Crystal, Symmetry, System, observed, Theory, Remark, Highest zone-center phonon [cm⁻¹]
beryllium cadmium telluride (BeCd3Te4), "I-42m, #121", -, -, DFT (PBEsol), without LO-TO splitting, 428
KTiO3, C2/m, -, -, DFT (r2SCAN), without LO-TO splitting, 902
Ti4S2Se5Te, "P3m1, #156", -, -, rVV10, without LO-TO splitting, 325
magnesium cadmium zinc sulfide (MgCdZn3S5), "R3m, #160", -, -, DFT (r2SCAN), without LO-TO splitting, 395
PbO2, C2/m, at 12 GPa, PbO2 (P42/mnm) at ambient pressure: highest zone-centre phonon 653 cm⁻¹ (Raman), SevenNet-0 (machine-learned potential), without LO-TO splitting, 548
indium aluminum nitride (InAl2N3), "P-3m1, #164", at 6 GPa, -, DFT (r2SCAN), without LO-TO splitting, 750
potassium mercury telluride (K2HgTe2), "I4/mmm, #139", -, -, MACE-MPA-0 (machine-learned potential), doubtful: it relaxed to a cell whose proportions differ from the given one's by over 8%; without LO-TO splitting, 187
cobalt aluminum germanide (Co2AlGe2), "P-3m1, #164", "+2% biaxial strain in the (0001) plane, other dimensions held", -, DFT (r2SCAN), without LO-TO splitting, 329
chalcostibite CuSbS2, Pnma, -0.5% uniaxial strain along [001], "CuSbS2 (chalcostibite, Pnma): highest zone-centre phonon 335 cm⁻¹ (film, Raman)", DFT (PBEsol), without LO-TO splitting, 343
intermetallic Sc4Co, "I4/m, #87", "+1% biaxial strain in the (100) plane, other dimensions held", -, MACE-MPA-0 (machine-learned potential), without LO-TO splitting, 200
CaSn2S3, P-3m1, on the lattice of CaSn2Se3, -, PET-MAD-S 1.6 (machine-learned potential), without LO-TO splitting, 225
Te4Sb3AsCl4, "Cm, #8", -, -, DFT-LDA, without LO-TO splitting, 215
scandium tin antimonide (Sc2SnSb), "R-3m, #166", on the lattice of Sc2SnAs, -, hybrid DFT (HSE06), without LO-TO splitting, 296
Cd4Hg2Se2TeS3, C2, -, -, hybrid DFT (HSE06), without LO-TO splitting, 268
NbHfAl, Imma, -, -, hybrid DFT (HSE06), without LO-TO splitting, 467
intermetallic Mg4LaAg, "P4/mmm, #123", on the lattice of Mg4ScAg, -, MACE-MPA-0 (machine-learned potential), without LO-TO splitting, 251
lanthanum gallium cobalt oxide (La2GaCoO6), "R-3, #148", -, -, PET-OMat-S (machine-learned potential), without LO-TO splitting, 675
Mg2HgZn2Se5, R3m, -, -, PET-OMat-S (machine-learned potential), without LO-TO splitting, 305
yttrium scandium indium nitride (YSc2InN), "P4/mmm, #123", -, -, DFT (r2SCAN), without LO-TO splitting, 472
Ca2IrSi, Amm2, -, -, DFT (PBEsol), without LO-TO splitting, 418
PtGeSi, "Imm2, #44", -, -, PET-OMat-S (machine-learned potential), without LO-TO splitting, 244
intermetallic Ir3Al5, "P2/m, #10", -, -, DFT (PBEsol), without LO-TO splitting, 440
intermetallic Ir2PdZn4, "I4/mmm, #139", -, -, hybrid DFT (HSE06), without LO-TO splitting, 255
sodium chloride (NaCl2), "I4/mmm, #139", -, -, PBEsol+D3(BJ), without LO-TO splitting, 394